Computed values

[r2SCAN+rVV10] thallium triiodide in R-3m, no. 166: m*_DOS (electrons) = 1.1 m_e, CB effective density of states at room temperature = 2.7e+19 cm^-3, energy offset of the second conduction band from the first = 3.29 eV, hole eff. mass = 0.66 m_e, hole DOS mass mdh = 3.2 m_e, valence band effective density of states Nv at room temperature = 1.4e+20 cm^-3
[r2SCAN meta-GGA] Hf2 Ni2 P4 Pd2 Zr1 in Pm, no. 6: Vzz(Zr) = -2.59 ×10²¹ V/m², asymmetry parameter of the electric field gradient at Zr = 0.57, absolute value of eQV_zz/h at the zirconium nucleus = 11.0 MHz, highest-frequency Zr NQR line = 3.13 MHz
[r2SCAN meta-GGA] SrLa2Pt in R-3m: Sr spin moment magnitude (with SOC) = 0.16 μ_B, net spin moment with SOC = 0.43 μB per formula unit
[r2SCAN meta-GGA] Ge3 La2 Pt4 Sc1 in P-4m2, no. 115: real part ε1 of the complex permittivity for 633 nm light = 3.8, imaginary permittivity ε″ at 633 nm = 12
[r2SCAN meta-GGA] CrMnInC in P-3m1: maximum spin moment within an atomic sphere = 2.57 μ_B
[r2SCAN+rVV10] Y2PdSb2 in P63mc: 4d-projected electron count per Y site in the occupied bands = 2.0, occupied Y 4d band center relative to the Fermi level = -3.12 eV, 4d-projected electron count per Pd site in the occupied bands = 9.3, occupied Pd 4d band center relative to the Fermi level = -3.87 eV, 5s-projected electron count per Sb site in the occupied bands = 1.5, occupied Sb 5s band center relative to the Fermi level = -10.16 eV
[r2SCAN+U] F5 O1 V2 in C2, no. 5: Vzz(O) = -0.68 ×10²¹ V/m², asymmetry parameter of the electric field gradient at O = 0.44, absolute value of eQV_zz/h at the oxygen nucleus = 0.420 MHz, highest-frequency O NQR line = 0.122 MHz
[r2SCAN meta-GGA] Au4 Zn5 in C2/m, no. 12: mean Bader atomic volume of gold = 19.9 Å³, mean Bader atomic volume of zinc = 12.0 Å³
[HSE06 hybrid DFT] Ti4CTe5 in C2/m: computed bandgap = 0.00 eV
[r2SCAN+rVV10] C11H11AgN2O3S in P-1, no. 2: computed bandgap = 1.47 eV
[r2SCAN meta-GGA] H6 Li4 Tc1 in C2/c, no. 15: total magnetic moment per atom = 0.09 μB per atom
[HSE06 hybrid DFT] C13H8CuN7S in P21/m, no. 11: computed bandgap = 1.35 eV
[r2SCAN meta-GGA] Fr1 Ga1 O8 S2 in P-3, no. 147: mean Bader effective charge QB of Fr = 0.95 e, mean Bader effective charge QB of Ga = 2.16 e, mean Bader effective charge QB of S = 4.11 e, mean Bader effective charge QB of O = -1.42 e
[r2SCAN meta-GGA] titanium trialuminide in I4/mmm, no. 139: mean Bader effective charge QB of Ti = 0.90 e, mean Bader effective charge QB of Al = -0.30 e
[r2SCAN meta-GGA] SrGa4O7 in Pmn21: volume = 14.1 Å^3/atom; vs experimental value: SrGa4O7 (C2/c): volume 14.11 Å³/atom (diffraction)
[r2SCAN+rVV10] Ge1 Rb4 S6 Si1 in Cm, no. 8: m*_DOS (electrons) = 1.5 m_e, CB effective density of states at room temperature = 4.6e+19 cm^-3, energy offset of the second conduction band from the first = 0.87 eV, hole eff. mass = 5.0 m_e, hole DOS mass mdh = 4.2 m_e, valence band effective density of states Nv at room temperature = 2.2e+20 cm^-3